First-principles data

With DFT-HSE06, we obtain for LuMn2Ge2 (space group Fmmm, orthorhombic) a density of electronic states g(E) within roughly 0.4 eV on either side of the Fermi level of 0.240 states/eV per atom, an electron spin polarization in an energy window around EF of -25.26 % and a maximum spin magnetic moment on a single atom of 4.131 μB. Experiment gives LuMn2Ge2 (I4/mmm) an ordered moment of 2.32 μB (polycrystal, for Mn, 2 K, neutron powder diffraction). Calculations on HfScAu8Zn2 (space group P-1) (at 4.5 GPa) with vdW-DF-cx yield a density of electronic states g(E) within roughly 0.4 eV on either side of the Fermi level of 0.338 states/eV per atom. With SG4, we obtain for Ge (space group Cmmm, orthorhombic) a density of electronic states g(E) within roughly 0.4 eV on either side of the Fermi level of 0.394 states/eV per atom and a maximum phonon frequency at Γ (simulation cell) of 174.1 1/cm. With HSE06+D3(BJ), we obtain for HfZrPt2Se4Te4 (space group Cm, monoclinic) a density of electronic states g(E) within roughly 0.4 eV on either side of the Fermi level of 0.150 states/eV per atom and a ΔE_mix vs. P3m1 HfPtSe2Te2 and P3m1 ZrPtSe2Te2 of 0.073 meV per atom. With DFT-PBEsol, we obtain for Ba3Mg3Pd3Zn2Cd (space group Cm, monoclinic) a density of electronic states g(E) within roughly 0.4 eV on either side of the Fermi level of 0.549 states/eV per atom, a Hill shear modulus of 16.49 GPa, a Young's modulus E in the Hill approximation of 43.37 GPa, a maximum phonon frequency at Γ (simulation cell) of 290.2 1/cm, a ΔE_mix vs. R3m BaMgPdZn and R3m BaMgPdCd of 1.510 meV per atom and a Hill-averaged Poisson ratio of 0.315. Calculations on Y6Pd2LiAg3 (space group I4mm) with DFT-r2SCAN yield a density of electronic states g(E) within roughly 0.4 eV on either side of the Fermi level of 0.687 states/eV per atom, a maximum phonon frequency at Γ (simulation cell) of 330.1 1/cm and a ΔE_mix vs. P4/mmm Y3PdAg2 and P4/mmm Y3PdLi2 of -12.81 meV per atom. Calculations on Cu3AsSe2S2 (space group Cmm2, orthorhombic) with DFT-HSE06 yield a density of electronic states g(E) within roughly 0.4 eV on either side of the Fermi level of 0.188 states/eV per atom and a ΔE_mix vs. P-43m Cu3AsS4 and P-43m Cu3AsSe4 of 7.782 meV per atom. With DFT-r2SCAN, we obtain for ZrTiMoN3 (space group P312, trigonal) a density of electronic states g(E) within roughly 0.4 eV on either side of the Fermi level of 0.418 states/eV per atom.